Simulation summary

Mg3Zn5O8 (Imm2), +1.5% biaxial strain in the (010) plane | PBE | hole effective mass (harmonic mean over directions): 0.844 m_e | strain-induced change in total energy: 3.404 meV per atom | avg. in-plane stress (+ = tension): 2.923 GPa
rhombohedral TaHfC2 (R-3m) | PBE | lattice constant a: 3.223 Å | length of lattice vector c: 31.58 Å | calculated density: 13.45 g/cc | avg. NN distance rNN: 2.269 Å | minimum first-shell distance around Hf: 2.295 Å | maximum distance from Hf to its first-shell neighbors: 2.316 Å; vs experiment: Ta0.5Hf0.5C (alloy, rock salt, Fm-3m): density 13.6 g/cm³ (X-ray diffraction)
Sr2ZrRuO6 (I4/m), +4.5% biaxial strain in the (001) plane, other dimensions held | PBEsol | calculated energy band gap: 0.0 eV
LiVNI (P-6m2) | PBE+D3(BJ) (remark: doubtful) | volume per atom: 14 Å3/atom
tetragonal Sn2GeSiO8 (I-4) | HSE06@PBE | calculated minimum direct energy gap: 3.392 eV
tetragonal HfSiGe2 (P-4m2) | r²SCAN | calculated density: 5.902 g/cc | avg. NN distance rNN: 2.480 Å | lattice constant a: 4.015 Å | length of lattice vector c: 6.140 Å | ⟨dNN⟩ (Hf site, 4-fold coordination): 2.633 Å
trigonal InB3N3As (P3m1) | PBE+D3(BJ) (remark: doubtful: it includes the strain energy of another functional's geometry) | formation enthalpy: 0.0 eV per atom
tetragonal MgSrSi (P4/nmm) | PBEsol | elastic modulus C33: 71.78 GPa | elastic modulus C44: 32.94 GPa | Poisson's ratio νH in the Hill approximation: 0.207 | isotropic aggregate VP: 5.377 km s⁻¹ | polycrystalline transverse sound velocity: 3.267 km s⁻¹ | elastic-constant Debye temperature TD: 366.6 K
monoclinic MgSr2B2O6 (C2/m), -0.75% isotropic strain within the (010) plane | PBE | calculated minimum direct energy gap: 4.668 eV; vs experiment: unstrained MgSr2B2O6 (C2/m): optical gap 7.21 eV (single crystal, UV cut-off edge in transmission)
cubic copper nitride, -3.6% [001] uniaxial strain, lateral dimensions fixed | HSE06 | calculated minimum direct energy gap: 1.445 eV; vs experiment: Cu3N (Pm-3m): smallest direct gap 1.77 eV (direct Tauc gap, N-rich film sputtered in N2+Ar at 3.5 Pa, surface oxidised, transmission)
Nb2MoWFe8 (P3m1) | PET-OMat-S (machine-learned potential) | bulk modulus: 156 GPa
TiVS4 (P-3m1) | PBE | total magnetic moment per atom: 0.1 Bohr magnetons per atom